Simulation summary

When the (110) surface of monoclinic AgAlGe₂O₆ (C2/c, no. 15) (terminated by half a plane of O, with half a plane of O and Ag beneath, from the bulk band edges) is calculated with r2SCAN, the VBM depth below vacuum is 7.82 eV. We ran r2SCAN+U on the (11-1) surface of monoclinic MnF₃ (C2/c, no. 15) (F-terminated, with 2 F beneath, from the bulk band edges) and found that its VBM depth below vacuum is 8.33 eV. We ran r2SCAN on the (01-1) surface of triclinic In₄Sn₃O₁₂ (P1, no. 1) (terminated by 2 O, with O, 2 O and InO beneath, from the bulk band edges) and found that its VBM depth below vacuum is 7.39 eV. When the (101) surface of Ba3GeO (I4/mcm) (ending in half a plane of BaGe over Ba, from the bulk band edges) is calculated with r2SCAN+rVV10, the VBM depth below vacuum is 2.15 eV. We ran HSE06 on the (100) surface of tetragonal PF₅ (I4/m, no. 87) (terminated by half a plane of F, with F beneath, from the bulk band edges) and found that its VBM depth below vacuum is 11.81 eV. When the (112) surface of tetragonal PbZrO₄ (I4₁/a, no. 88) (terminated by 2 O, with O beneath, from the bulk band edges) is calculated with r2SCAN, the VBM depth below vacuum is 7.35 eV. We ran r2SCAN on the (111) surface of AlMo4S8 (F-43m) (ending in Al over S, from the bulk band edges) and found that its VBM depth below vacuum is 6.00 eV. When the (010) surface of liebenbergite (Ni₂SiO₄) (terminated by half a plane of Ni, with O beneath, from the bulk band edges) is calculated with r2SCAN+U, the VBM depth below vacuum is 6.84 eV. We ran HSE06 on the (11-1) surface of two-layer pseudowollastonite (CaSiO3) (C2/c) (ending in O over SiO, O and Ca, from the bulk band edges) and found that its VBM depth below vacuum is 8.12 eV. When the (111) surface of B1 CrN (terminated by half a plane of N, with Cr beneath, from the bulk band edges) is calculated with HSE06, the VBM depth below vacuum is 6.73 eV. When the (311) surface of cubic Sr₂MnZrO₆ (Fm-3m, no. 225) (terminated by 2 O (out of SrO₃), with Zr beneath, from the bulk band edges) is calculated with r2SCAN+U, the VBM depth below vacuum is 6.44 eV. When the (100) surface of monoclinic SnIrS (P2₁/c, no. 14) (S-terminated, with Ir beneath, from the bulk band edges) is calculated with HSE06, the VBM depth below vacuum is 5.19 eV. We ran r2SCAN on the (111) surface of LuCu2O4 (C2/c) (ending in O over O and LuO, from the bulk band edges) and found that its VBM depth below vacuum is 5.51 eV. We ran r2SCAN on the (110) surface of rock-salt RbF (Fm-3m) (ending in RbF over RbF, from the bulk band edges) and found that its VBM depth below vacuum is 6.25 eV. We ran r2SCAN on the (010) surface of monoclinic MgZn₂Se₃ (Cc, no. 9) (MgZnSe₂-terminated, with Zn₂Se₂ beneath, from the bulk band edges) and found that its VBM depth below vacuum is 6.07 eV. When the (001) surface of monoclinic ordered CuAlTe₁.₅Se₀.₅ (C2, no. 5) (Cu-terminated, with Te beneath, from the bulk band edges) is calculated with r2SCAN+rVV10, the VBM depth below vacuum is 4.93 eV. We ran HSE06 on the (010) surface of monoclinic TmP₅ (P2₁/m, no. 11) (TmP-terminated, with P beneath, from the bulk band edges) (remark: 4f levels left out) and found that its VBM depth below vacuum is 4.77 eV. When the (010) surface of orthorhombic Mg₂GaSbN₄ (Pmn2₁, no. 31) (Mg₂N₂-terminated, with GaSbN₂ beneath, from the bulk band edges) is calculated with r2SCAN, the VBM depth below vacuum is 5.04 eV. We ran r2SCAN on the (110) surface of monoclinic Cu₃PSe₃S (Cm, no. 8) (terminated by half a plane of Cu, with Se beneath, from the bulk band edges) and found that its VBM depth below vacuum is 4.66 eV. When the (102) surface of tetragonal ordered Mg₀.₂₅Hg₀.₅Cd₀.₂₅Te (I-42m, no. 121) (MgHg₂CdTe₄-terminated, with MgHg₂CdTe₄ beneath, from the bulk band edges) is calculated with r2SCAN+rVV10, the VBM depth below vacuum is 5.43 eV. We ran HSE06 on the (001) surface of Sr2(O2)F2 (C2/m) (ending in F over Sr, from the bulk band edges) and found that its VBM depth below vacuum is 5.71 eV. We ran r2SCAN+U on the (10-10) surface of trigonal Ca₃Fe₃SbSi₂O₁₄ (P321, no. 150) (O-terminated, with Ca beneath, from the bulk band edges) and found that its VBM depth below vacuum is 7.66 eV. We ran r2SCAN on the (10-1) surface of Ba2In2O5 (C2/c) (ending in In2O3 over Ba2O2, from the bulk band edges) and found that its VBM depth below vacuum is 5.76 eV. We ran HSE06 on the (110) surface of rock-salt SrO (SrO-terminated, with SrO beneath, from the bulk band edges) and found that its VBM depth below vacuum is 4.56 eV. We ran HSE06 on the (10-11) surface of hexagonal La₃FeSiS₇ (P6₃, no. 173) (terminated by half a plane of S, with LaS beneath, from the bulk band edges) and found that its VBM depth below vacuum is 4.50 eV. When the (010) surface of columbite-type NiV₂O₆ (terminated by 2 O, with 4 O beneath, from the bulk band edges) is calculated with r2SCAN+U, the VBM depth below vacuum is 8.22 eV. In the lab, Sn3N4 (Fd-3m) shows an ionisation energy of 5.9 eV (film). When the (111) surface of γ-Sn₃N₄ (terminated by half a plane of Sn, with Sn and 3 N beneath, from the bulk band edges) is calculated with r2SCAN, the VBM depth below vacuum is 5.65 eV. We ran r2SCAN on the (100) surface of monoclinic La₂SiO₅ (O-terminated, with La beneath, from the bulk band edges) and found that its VBM depth below vacuum is 5.31 eV. When the (10-1) surface of C14H18O12S2Zn (P-1) (ending in O (out of CH2O2S) over H2O (out of H4O), 2 H (out of H4O), CH2OS (out of CH2O2S) and C, from the bulk band edges) is calculated with HSE06, the VBM depth below vacuum is 7.42 eV. We ran r2SCAN on the (001) surface of monoclinic SrBiO₃ (P2₁/c, no. 14) (O-terminated, with 2 Sr beneath, from the bulk band edges) and found that its VBM depth below vacuum is 3.21 eV. We ran r2SCAN+rVV10 on the (101) surface of orthorhombic Ba₂HgS₃ (Pnma, no. 62) (Ba-terminated, with S, S and S beneath, from the bulk band edges) and found that its VBM depth below vacuum is 3.65 eV. When the (11-20) surface of rhombohedral Ba₂LaRuO₆ (R-3, no. 148) (terminated by half a plane of O, with O beneath, from the bulk band edges) is calculated with r2SCAN, the VBM depth below vacuum is 4.99 eV.